Calculated properties

DFT (r2SCAN) predicts that MoPt2-type VPt2 [Immm] has an E_f of -0.60 eV per atom. In experiments on VPt2 (Immm), the formation enthalpy is -111.6 kJ/mol, or -0.3856 eV/atom (direct synthesis calorimetry at 1473 K). DFT (PBEsol) gives MgTiAuCu [F-43m] an E_f of -0.30 eV per atom. DFT (r2SCAN) predicts that Ga2SSe2 [Cc] has an E_f of -0.75 eV per atom. optPBE-vdW gives BaRhAsO6 [P312] an E_f of -1.65 eV per atom. MACE-MPA-0 (machine-learned potential) predicts that ZrIr2 [Cmmm] has an E_f of -0.75 eV per atom. DFT (PBEsol) gives ordered FrK3Te1.5Se0.5 [Fmm2] an E_f of -0.97 eV per atom. PET-OMat-S (machine-learned potential) predicts that RhNiSb [P4/nmm] has an E_f of -0.27 eV per atom. r2SCAN+SOC gives Nb4TaC2N3 [P-6m2] an E_f of -0.93 eV per atom. hybrid DFT (HSE06) gives CsZnInBr5Cl [P1] an E_f of -1.29 eV per atom. DFT-LDA predicts that CoMn8 [I4/mmm] (remark: not the ground state; doubtful: it includes the strain energy of another functional's geometry) has an E_f of -0.01 eV per atom. hybrid DFT (HSE06) gives CdCu2O3 [Pmmn] an E_f of -0.60 eV per atom. SCAN+rVV10 predicts that Ti2NiAu [P4mm] (remark: doubtful: it includes the strain energy of another functional's geometry) has an E_f of -0.47 eV per atom. DFT (PBEsol) predicts that LuSc3O6 [R-3] has an E_f of -3.55 eV per atom. r2SCAN+D3(BJ) gives H2InI3Br2 [P1] an E_f of -0.60 eV per atom. DFT-LDA predicts that Y2Se3 [R-3m] has an E_f of -1.84 eV per atom. DFT (r2SCAN) gives Ag2ZnI4 [P-42m] an E_f of -0.61 eV per atom.